{"formula": "CeMn3Cr4O12", "sg": "Im-3, cubic", "xc": "r²SCAN+U", "largest local moment [μ_B]": 3.44, "magnetisation μ0M [T]": 1.32, "energy by which FM order is favored over the best competing order [meV per magnetic atom]": -10}
{"formula": "Rb2KAuO2", "sg": "Pnnm", "xc": "DFT (r2SCAN)", "mean atomic volume [A^3/atom]": 24.0}
{"formula": "HfMoI7", "sg": "C2/m", "xc": "r²SCAN+rVV10", "mean atomic volume [A^3/atom]": 38.1}
{"formula": "Sc2Pt", "sg": "Pnma, orthorhombic", "xc": "DFT (PBE)", "crystallographic density Dx [g/cm^3]": 7.67, "energy above the convex hull of competing phases [meV per atom]": -58, "cohesive energy per atom [eV/atom]": 5.57, "density of states at the Fermi energy [per eV per atom]": 1.05}
{"formula": "Mn3Sb2As", "sg": "Cmcm, orthorhombic", "xc": "DFT (r2SCAN)", "largest local moment [μ_B]": 3.82, "magnetisation μ0M [T]": 1.07, "magnitude of the spin polarization at the Fermi level [%]": 8, "energy by which FM order is favored over the best competing order [meV per magnetic atom]": 10}
{"formula": "CuZn2GaS4", "sg": "Pmn21, orthorhombic", "xc": "DFT (r2SCAN)", "mean atomic volume [A^3/atom]": 19.1, "measured": "CuZn2GaS4 (I-42m): volume = 19.03 Å³/atom (299 K, diffraction)"}
{"formula": "Li3RuO4", "sg": "P4122, tetragonal", "xc": "DFT (r2SCAN)", "largest local moment [μ_B]": 1.45, "magnetisation μ0M [T]": 0.00, "energy by which FM order is favored over the best competing order [meV per magnetic atom]": -13}
{"formula": "Cs2CuO2", "sg": "Ibam, orthorhombic", "xc": "DFT (r2SCAN)", "mean atomic volume [A^3/atom]": 23.0, "measured": "Cs2CuO2 (I4/mmm): volume = 23.03 Å³/atom (diffraction)"}
{"formula": "CoS2O6", "sg": "R-3, rhombohedral", "xc": "r²SCAN+U", "mean atomic volume [A^3/atom]": 12.8}
{"formula": "Cu2B3S4", "sg": "R3m", "xc": "DFT (PBE)", "computed minimum direct energy gap [eV]": 0.20}
{"formula": "Li6CoCl8", "sg": "Fm-3m", "xc": "r²SCAN+U", "largest local moment [μ_B]": 2.68, "magnetisation μ0M [T]": 0.00, "energy by which FM order is favored over the best competing order [meV per magnetic atom]": -1}
{"formula": "HfCuSi", "sg": "Pnma, orthorhombic", "xc": "DFT (r2SCAN)", "elastic shear modulus [GPa]": 94.3, "modulus of elasticity in tension [GPa]": 238}